DFT results

Crystal; Space group; Case; Theory; θ_D from elastic constants [K]; lab value
SnGe2Si2; #8; -; MACE-MPA-0 (machine-learned potential); 308.3; -
Ge3C; #8; -; PET-MAD-S 1.6 (machine-learned potential); 435.9; -
CGeSi4; #44; -; PET-MAD-S 1.6 (machine-learned potential); 584.6; -
LiAlC; #194; -; PBE; 688.1; -
KTlCl2; #164; -; PBE; 148.9; -
NbMo2; #139; -; PBE; 418.8; -
In2Al2SbAs3; #6; -; PET-OMat-S (machine-learned potential); 271.5; -
Ga3PAs2; #156; -; r2SCAN; 378.7; -
InAl2P3; #156; -; r2SCAN; 437.7; -
GaAlNP; #25; -; r2SCAN; 586.5; -
AlB2-type ScB2; -; -; rev-vdW-DF2; 1104; Debye temperature = 790 K (calorimetric)
MnCo2Ga; #225; in the unit cell of MnCo2Sb; PBEsol; 380.4; unstrained MnCo2Ga (L21 full Heusler, Fm-3m): Debye temperature = 360 K (single crystal, calorimetric, specific heat)